Computed values

According to MACE-MPA-0 (machine-learned potential), ordered In0.8Al0.2P0.6Sb0.4 (I-4m2) has a shear modulus (Hill average) of 24.94 GPa, a Young's modulus (Hill average) of 65.48 GPa, an elastic constant C11 of 96.57 GPa, an elastic constant C12 of 30.44 GPa, an elastic constant C13 of 47.61 GPa and an elastic constant C33 of 80.48 GPa.

At the PET-MAD-S 1.6 (machine-learned potential) level, rhombohedral Ba2BiO6Sb ((0001) in-plane biaxial strain of -1%) shows a volume of 16 Å³ per atom. As measured, unstrained Ba2BiO6Sb (R-3) has a volume of 15.66 Å³/atom (diffraction).